Simulation summary

| Formula | Space group | Case | Functional | Remark | Calculated smallest direct gap [eV] | experiment |
|---|---|---|---|---|---|---|
| AlInO3 | R3c | at 10 GPa | GGA-PBE | - | 2.480 | - |
| LaLuO3 | P3m1 | - | GW (G0W0@PBE) | doubtful | 5.461 | LaLuO3 (Pnma): optical gap 5.6 eV (at an unstated temperature, on a single crystal) |
| orthorhombic Hf2GeSiO8 | Cmmm | - | GGA-PBEsol | - | 1.576 | - |
| orthorhombic SrTiO3 | Amm2 | - | GW (G0W0@PBE) | - | 3.792 | SrTiO3 (cubic perovskite): smallest direct gap 3.75 eV (298 K, Gamma-Gamma) |